PBEsol predicts that galena (lead sulphide) in Fm3̄m ((001)-plane biaxial strain: -1.5%) (remark: without LO-TO splitting) has a highest zone-center phonon frequency of 101 cm⁻¹. Experiment gives unstrained PbS (Fm-3m) a highest zone-centre phonon of 65 cm⁻¹ (at 300 K).

PBEsol gives marcasite iron ditelluride in Pnnm (remark: without LO-TO splitting) a highest zone-center phonon frequency of 281 cm⁻¹.

LDA predicts that GaPt₂Ta in Fm3̄m (remark: without LO-TO splitting) has a highest zone-center phonon frequency of 149 cm⁻¹.

r²SCAN gives Mo₂Zr₂CN in I4̄m2 (remark: without LO-TO splitting) a highest zone-center phonon frequency of 658 cm⁻¹.